Formula & Symmetry & Case & Functional & Remark & Result & expt. \\
\hline
trigonal VRuSi & P31m & same cell size and shape as WRuSi & r2SCAN+rVV10 & - & spin polarization around the Fermi energy 36.44 %; largest atomic spin magnetic moment 0.850 μ_B & - \\
hexagonal FeCo₂ & P-6m2 & ε_biax = +1.2% in the (0001) plane & GGA-PBEsol & doubtful & spin polarization around the Fermi energy -0.52 %; ⟨σ∥⟩ (tension positive) 4.518 GPa & - \\
cubic Ti₃Ag & Pm-3m & ε_biax = -2% in the (001) plane & GGA-PBE & doubtful & spin polarization around the Fermi energy -12.88 % & - \\
tetragonal Cu₂Co₂N & P4/mmm & - & GGA-PBE & - & spin polarization around the Fermi energy -84.41 %; largest atomic spin magnetic moment 1.605 μ_B & - \\
rhombohedral Mg₄CePtAg₂ & R-3m & uniaxial ε_[11-20] = -1.5%, ε⊥ = 0 & GGA-PBEsol & - & spin polarization around the Fermi energy 62.20 %; largest atomic spin magnetic moment 0.773 μ_B; strain energy per atom 1.618 meV atom⁻¹; σ (uniaxial, tension positive) -1.584 GPa & - \\
orthorhombic HfTi₂VO₈ & Pmmm & uniaxial strain ε = +2% along [001] & GGA-PBEsol & doubtful & spin polarization around the Fermi energy 90.67 % & - \\
hexagonal Li₂Fe₃TeO₈ & P6₃mc & 4.5 GPa & GGA-PBE & - & spin polarization around the Fermi energy -29.35 % & - \\
Mg2LaNi9 & R-3m & +1% biaxial strain in the (0001) plane, other dimensions held & optB88-vdW & doubtful & spin polarization around the Fermi energy -18.93 % & - \\
tetragonal MoVN₂ & P4/mmm & same cell size and shape as ZrVN₂ & DFT-LDA & doubtful & spin polarization around the Fermi energy 23.51 %; largest atomic spin magnetic moment 0.825 μ_B & - \\
hexagonal close-packed nickel & - & - & GGA-PBE & - & spin polarization around the Fermi energy -85.37 %; largest atomic spin magnetic moment 0.659 μ_B & Ni (Fm-3m): ordered moment = 0.62 μB (for Ni, neutron scattering) \\
tetragonal Fe₂CoNi & P4/mmm & - & GGA-PBEsol & doubtful & spin polarization around the Fermi energy -37.44 % & - \\
trigonal Mn₃Co₆Ga₂Ge & P-3m1 & - & GGA-PBE & doubtful: the average over energy may be far from the value at the Fermi level itself, and can even change the other way & spin polarization around the Fermi energy 71.17 % & - \\